| Crystal | Symmetry | System | expt. | Functional | Result |
|---|---|---|---|---|---|
| tetragonal ordered InAs0.5Sb0.5 | P-4m2, #115 | - | InAs0.5Sb0.5 (alloy, zinc blende, F-43m): band gap = 0.11 eV (film, 5 K, magneto-infrared transmission) | HSE | calculated band gap Eg 0.00 eV |
| tetragonal Mo4MnFeB4 | P4/m, #83 | - | - | SevenNet-l3i5 (machine-learned potential) | volume 10.5 Å³ per atom |
| cubic TaW3 | Pm-3n, #223 | +2% biaxial strain parallel to (110), zero out-of-plane strain | - | EAM (force field) | elastic strain energy 25.77 meV per atom; half-trace of the in-plane stress tensor (compression negative) 11.87 GPa |
| MgIn2HfO6 | P-3m1 | +2.25% uniaxial strain along [11-20], other dimensions held | - | r²SCAN | elastic strain energy 4.142 meV per atom; uniaxial normal stress (compression negative) 4.541 GPa |
| monoclinic ordered Zr0.5Ti0.5CoSi2 | Pm, #6 | +3% equibiaxial strain in (100) | - | CHGNet 0.3.0 (machine-learned potential) | volume 13.8 Å³ per atom |
| hexagonal cobalt(II) selenide | P6_3/mmc, #194 | uniaxial strain ∥ [0001]: +1% | - | PBE+rVV10L | density of states within about 0.2 eV of the Fermi energy 0.927 states/eV per atom |
| monoclinic Ba2PbGeF12 | C2/m, #12 | uniaxial strain ∥ [010]: -3% | - | PET-MAD-S 1.6 (machine-learned potential) | elastic strain energy 2.572 meV per atom; uniaxial normal stress (compression negative) -1.819 GPa |
| TiVO3 | R3c | - | - | PBE+U | net magnetic moment μ 0.60 μB/atom |
| orthorhombic lutetium tantalate | Cmmm, #65 | - | LuTaO4 (P2/c): volume = 11.92 Å³/atom (diffraction) | MACE-MPA-0 (machine-learned potential) | volume 13.0 Å³ per atom |
| rhombohedral NdLa | R-3m, #166 | - | - | GGA-PBE | volume 35.5 Å³ per atom |
| Fe | I4/mmm | +1.6% uniaxial strain along [100] | unstrained Fe (Im-3m): band gap = 0 eV (a metal, no gap) | GGA-PBEsol | calculated band gap Eg 0.00 eV |
| trigonal ordered Ga0.625Al0.375Te | P3m1, #156 | - | - | PET-OMat-S+D3(BJ) (machine-learned potential) | bulk modulus B 20 GPa |